| Crystal | Space group | System | Method | Remark | Result | observed |
|---|---|---|---|---|---|---|
| HoN | Fm-3m | - | HSEsol | 4f levels left out | calculated smallest direct band-gap energy E_g,dir 1.20 eV | HoN (Fm-3m): smallest direct gap 1.48 eV (film, optical spectroscopy) |
| Li2In2SiS6 | Cc | - | r2SCANh | - | V/N 22.3 Å³ per atom | volume 21.87 Å³/atom (296 K, diffraction) |
| wulfenite (PbMoO4) | I41/a | - | rVV10 | - | lattice constant a 5.499 Å; c lattice constant 12.199 Å | a = 5.42, c = 12.1 Å (wulfenite) |
| Sr(NO3)2 | Pa-3 | - | HSE06+D3 | - | ε_s 5.8 | static permittivity 5.18 (Sr(NO3)2 structure, single crystal, 298 K) |
| chalcopyrite AgFeSe2 | - | - | RPBE | - | site-resolved spin magnetic moment of Fe 3.22 Bohr magnetons | - |
| Bi4Si3O12 | I-43d | - | r2SCANh | - | calculated smallest direct band-gap energy E_g,dir 5.41 eV | optical gap 4.35 eV (single crystal, transmission cut-off wavelength) |
| CsCuZrS3 | Cmcm | - | r2SCAN-L | - | ΔE_f -1.45 eV atom⁻¹ | - |
| In2BP3O12 | P63/m | structure from r2SCAN relaxation | G0W0@PBE | - | calculated bandgap 7.11 eV | - |
| tetragonal Pb3O4 | - | - | LAK | - | ΔE_f -1.21 eV atom⁻¹ | formation enthalpy -719 kJ/mol (298 K) |
| Ba3P3O10Cl | Pca21 | structure from r2SCAN relaxation | G0W0 and the Bethe-Salpeter equation, for the lowest exciton, which may be dark or indirect | - | calculated optical bandgap 7.62 eV | - |
| Fe2BP3O12 | P63/m | - | PBE0 | - | ΔE_f -2.23 eV atom⁻¹ | - |
| RhSi | P21/c | - | vdW-DF-cx | - | ΔE_f -0.83 eV atom⁻¹ | RhSi (P213): formation enthalpy -122.17 kJ/mol |
| Bi2MnTe4 | R-3m | - | DFT-PBE | - | B_0 14 GPa | - |
| La2O2Te | I4/mmm | - | vdW-DF-cx | - | calculated bandgap 2.07 eV | - |
| Fe3Si | Fm-3m | - | DFT (r2SCAN) | - | P-wave velocity 5.76 km s⁻¹; shear-wave speed 2.62 km s⁻¹; T_Debye 345 K | Debye temperature 437 K (calorimetric) |
| triclinic RuP4 | - | structure from r2SCAN relaxation | hybrid DFT (HSE06) | - | calculated bandgap 1.92 eV | band gap 0.64 eV (h, triclinic, powder, 400 to 550 K, thermal gap, twice the resistivity activation energy, resistivity vs temperature) |
| Sr2CuO2Br2 | I4/mmm | - | hybrid DFT (HSE06) | - | V/N 21.3 Å³ per atom | volume 19.50 Å³/atom (diffraction) |
| CuCrO2 | R-3m | - | r2SCAN+U, at 300 K with vibrations | - | V/N 11.0 Å³ per atom | volume 10.91 Å³/atom (diffraction) |
| EuTiO3 | Pm-3m | - | vdW-DF3-opt2 | - | lattice constant a 3.896 Å | a = 3.89 Å (cubic perovskite) |
| wurtzite CdS | - | - | B3LYP | - | elastic constant C33 90.0 GPa; elastic constant C44 16.8 GPa; elastic constant C66 18.7 GPa | C33 94.8 GPa (wurtzite), C44 14.89 GPa (hexagonal (6mm), single crystal), C66 16.2 GPa (hexagonal, class 6mm) |
| AlB2-type MnB2 | - | - | DFT (r2SCAN) | - | P-wave velocity 8.80 km s⁻¹; T_Debye 900 K | Debye temperature 632 K (calorimetric, low-temperature specific heat) |
| C15 GdAl2 | - | - | r2SCAN+D3 | - | shear modulus of a randomly oriented polycrystal 71.9 GPa; orientation-averaged Young's modulus 168 GPa; Poisson's ratio (polycrystalline average) 0.169; elastic constant C11 185 GPa; elastic constant C12 34.6 GPa; elastic constant C13 34.6 GPa | C11 169.3 GPa (4 K, measured elastic constants), C12 34.92 GPa (4 K, measured elastic constants) |
| EuCdGeSe4 | Ama2 | - | r2SCANh | - | site-resolved spin magnetic moment of Eu 6.93 Bohr magnetons | - |
| ZnTe | F-43m | - | BEEF-vdW | - | shear modulus of a randomly oriented polycrystal 21.0 GPa; orientation-averaged Young's modulus 53.4 GPa; Poisson's ratio (polycrystalline average) 0.275; elastic constant C11 57.9 GPa; elastic constant C12 30.3 GPa; elastic constant C13 30.3 GPa | shear modulus 23.4 GPa, Young's modulus 60 GPa (polycrystal, 298 K), Poisson's ratio 0.31, C11 71.3 GPa (cubic), C12 40.7 GPa (300 K) |